1. orthorhombic ordered AlP₀.₅As₀.₂₅Sb₀.₂₅ (#25): BLYP mean electron effective mass 0.20 m_e
2. tetragonal In₄N₂PAs (#121), neutral As vacancy defect, supercell size: 32 atoms, reference: pure elements: PBEsol formation energy 1.22 eV
3. rhombohedral antimony telluride (#166), sheet, 2-layer: r2SCAN calculated smallest direct gap 0.517 eV
4. orthorhombic LaGaO3 (Pnma): MACE-MPA-0 (machine-learned potential) volume 12.2 Å³/atom; vs measured: volume 11.74 Å³/atom (diffraction)
5. W2Se3Te (P-3m1), neutral Te vacancy, 36-atom cell, from the pure elements: rVV10 formation energy 1.82 eV
6. Al4SeS3 (P3m1), neutral Se vacancy, 32-atom cell: PBE+rVV10L calculated widest gap near the Fermi level 0.885 eV, calculated gap between filled and empty levels 0.885 eV
7. orthorhombic In₆P₅As (#21): PBEsol lattice constant a 5.904 Å, lattice constant b 17.70 Å, lattice constant c 5.904 Å
8. tetragonal YSi₂TaO₈ (#119): PBE volume 11.3 Å³/atom